DFT results

PBEsol run on Sr2Bi2O7 [C2/m] finished: volume = 19 Å^3/atom
r2SCAN run on tetragonal niobium telluride (Nb₅Te₄) [I4/m], -0.5% biaxial strain parallel to (001) finished: volume = 22 Å^3/atom; vs experiment: unstrained Nb5Te4 (I4/m): volume 21.63 Å³/atom (diffraction)
PET-MAD-S 1.6 (machine-learned potential) run on monoclinic scandium titanium nitride (ScTi₅N₆) [C2/m], at p = 8 GPa finished: volume = 10 Å^3/atom
PBEsol run on tetragonal Ta₃Ti₄ intermetallic [I4/mmm] finished: volume = 17 Å^3/atom